Computed values

Q: What does DFT (PBE) give for SnC7 [R3]?
A: The volume is 7.9 Å³ per atom.

Task: estimate the PET-OMat-S (machine-learned potential) result for CoFePt3Ni3 [P-4m2].
Answer: shear modulus (Hill average) 85.73 GPa, Young's modulus (Hill average) 221.4 GPa, elastic constant C11 245.8 GPa, elastic constant C12 145.8 GPa, elastic constant C13 135.9 GPa and elastic constant C33 265.3 GPa

Task: estimate the DFT (PBE) result for Co10B4CTe [I422] (-3% biaxial strain in the (001) plane).
Answer: magnetic moment 0.15 μB per atom

Q: What does PBE+D3 give for trigonal Ag2CdGeO4 [P-3m1] (remark: doubtful: it includes the strain energy of another functional's geometry)?
A: The formation energy is -0.70 eV per atom.

Task: estimate the PBE+D3(BJ) result for monoclinic ordered Ge0.5Si2.5N4 [Pm] (+1.5% biaxial strain parallel to (001)).
Answer: calculated smallest direct gap 4.028 eV

Q: What does DFT (PBE) give for TiPdAlAs [Pmn21] (-0.8% uniaxial strain along [010])?
A: The density of states within about 0.2 eV of the Fermi level is 0.620 states/eV per atom, the energy relative to the unstrained cell is 0.395 meV/atom and the uniaxial stress, positive in tension is -0.851 GPa.

Task: estimate the MACE-MPA-0 (machine-learned potential) result for trigonal AuCuSn2 [P-3m1].
Answer: volume 21.6 Å³ per atom

Q: What does DFT-LDA give for rhombohedral In2GaAl2N5 [R3m]?
A: The hole mass (harmonic mean over directions) is 0.475 m_e.

Task: estimate the GW (G0W0 from PBE) result for tetragonal MgScS2I [I-4m2] (fixed MgScSe2I cell).
Answer: calculated smallest direct gap 3.420 eV

Task: estimate the PET-OMat-S (machine-learned potential) result for tetragonal ordered Hf0.5Ti0.5N [P4/mmm] (+1.5% biaxial strain parallel to (001)).
Answer: lowest optical phonon at the zone centre (negative if imaginary) 193.8 cm⁻¹

Task: estimate the DFT (PBEsol) result for MnFePt3Ni3 [P4mm].
Answer: density of states within about 0.2 eV of the Fermi level 0.798 states/eV per atom, spin polarisation near the Fermi level -25.28 % and largest spin moment on one atom 3.413 μB

Q: What does vdW-DF-C09 give for monoclinic Ir2Ni6GeSi3 [Pm] (remark: doubtful: the average over energy may be far from the value at the Fermi level itself, and can even change the other way)?
A: The density of states within about 0.4 eV of the Fermi level is 0.437 states/eV per atom.

Task: estimate the WC result for trigonal ordered Ge0.625Si0.375 [P3m1].
Answer: calculated smallest direct gap 0.272 eV

Q: What does DFT (PBEsol) give for trigonal PbGe15 [P3m1]?
A: The volume is 23.9 Å³ per atom.

Experimentally, Ge3N4 (Fd-3m) has a density of 6.57 g/cm³ (γ, spinel) and a = 8.213 Å (powder, X-ray diffraction).
Task: estimate the DFT (r2SCAN) result for γ-Ge3N4.
Answer: density 6.543 g/cm³, mean distance to the nearest neighbour 1.923 Å, lattice constant a 8.224 Å and mean distance from the Ge site to its first shell of neighbours 1.968 Å

Task: estimate the DFT (PBEsol) result for orthorhombic LaZrNO2 [Pmma].
Answer: volume 14.2 Å³ per atom

Task: estimate the DFT (r2SCAN) result for tetragonal RbNa2MnF5 [P4/mbm].
Answer: largest spin moment on one atom 4.530 μB

Q: What does DFT (PBEsol) give for cubic PbTi2SnO6 [Fm-3m]?
A: The volume is 12.0 Å³ per atom.

Q: What does DFT (PBEsol) give for tetragonal Ca2ZrTiO6 [I4/m]?
A: The lowest optical phonon at the zone centre (negative if imaginary) is -141.6 cm⁻¹, the mean electronic relative permittivity is 5.410, the long-wavelength refractive index (mean over directions) is 2.326 and the birefringence (extraordinary less ordinary index) is 0.026.

Task: estimate the DFT (r2SCAN) result for Ru4GeSi3 [R3] (+2.4% uniaxial strain along [0001]).
Answer: calculated smallest direct gap 0.293 eV

Q: What does PBE+D3(BJ) give for trigonal ordered Zr0.5Ti0.5S2 [P-3m1]?
A: The volume is 20.0 Å³ per atom.

Task: estimate the DFT (PBEsol) result for monoclinic GaInO3 [C2/m].
Answer: density 6.716 g/cm³, mean distance to the nearest neighbour 1.970 Å, lattice constant a 11.21 Å, lattice constant b 3.143 Å, lattice constant c 6.731 Å and β of the conventional cell 104.3 °

Q: What does GW (G0W0 from LDA) give for trigonal ordered In0.5Al0.5Sb [P3m1]?
A: The calculated band gap is 0.80 eV.

Task: estimate the DFT (r2SCAN) result for monoclinic SnGe2O6 [C2] (C2 ordered phase, 33% dissimilar pairs).
Answer: energy relative to the C2 order with 67% unlike pairs 8.828 meV/atom

Task: estimate the DFT (PBEsol) result for orthorhombic GeTiO3 [Amm2].
Answer: volume 12.0 Å³ per atom

Task: estimate the DFT (PBEsol) result for MgTi2O4 spinel [Fd-3m].
Answer: volume 10.7 Å³ per atom

Task: estimate the vdW-DF-cx result for GaAl2N2Sb [P21] (remark: doubtful: it includes the strain energy of another functional's geometry).
Answer: formation energy -0.58 eV per atom

Q: What does PET-OMAD-S (machine-learned potential) give for orthorhombic FeB4 (+1.5% biaxial strain parallel to (010))?
A: The energy relative to the unstrained cell is 4.730 meV/atom and the mean in-plane stress, positive in tension is 7.048 GPa.

Q: What does WC give for a sheet of MoReSe4 (on the lattice of MoReS4)?
A: The density of states within about 0.2 eV of the Fermi level is 0.396 states/eV per atom.

Task: estimate the DFT (PBEsol) result for rhombohedral Bi2FeAlO6 [R3] (-1.5% uniaxial deformation along [0001]) (remark: not the ground state).
Answer: mean transverse strain 0.239 %

In the lab, V2O5 (Pmmn) shows a = 11.51, c = 4.37 Å (single crystal, on the paper's own axes). In the lab, unstrained V2O5 (rhombic, Pmmn) shows a density of 3.357 g/cm³ (291 K).
Task: estimate the DFT (r2SCAN) result for alpha-V2O5 [Pmmn] (-1.2% biaxial strain in the (001) plane).
Answer: lattice constant a 3.506 Å, lattice constant b 11.45 Å, lattice constant c 4.398 Å, density 3.421 g/cm³, mean distance to the nearest neighbour 1.691 Å and shortest distance from V to its first shell of neighbours 1.588 Å

Task: estimate the DFT (r2SCAN) result for orthorhombic Cu2Zn3O5 [Imm2].
Answer: density of states within about 0.2 eV of the Fermi level 0.345 states/eV per atom, spin polarisation near the Fermi level -89.46 % and largest spin moment on one atom 0.610 μB